Computed values

[r2SCANh] GeSi26C27 (F-43m): calculated VBM–CBM gap = 2.29 eV
[HSE06+D3] Ag2GeS3 (Cmc21): calculated VBM–CBM gap = 1.77 eV [experiment: optical gap = 2.04 eV (extrapolated as for an indirect gap, at an unstated temperature, by diffuse reflectance, on a polycrystalline sample)]
[r2SCAN] Ca4AsCl5 (C2/m): bulk elastic modulus = 24 GPa
[r2SCAN] La2Zn5Pb (Cmcm): density ρ = 7.68 g/cc, signed distance to the hull of all other phases (positive above) = 8 meV atom⁻¹, atomisation energy per atom = 2.73 eV atom⁻¹, electronic density of states at the Fermi level N(EF) = 0.46 per eV per atom
[r2SCAN+rVV10] ScZr2Si2 (P4/mbm): ΔHf = -0.89 eV atom⁻¹
[HSE06] MgCd7O8 (Fm-3m): calculated VBM–CBM gap = 1.09 eV
[r2SCAN] (001) Td-MoTe2 surface: surface energy γ = 0.04 J/m²
[the study of doping limits (r2SCAN, against HSE06's band edges)] Mg4TiN4 (P-1): n-type Fermi-level limit below EC = -0.52 eV, p-type doping limit above the VBM = 1.18 eV, lower of the n-type and p-type doping limits = -0.52 eV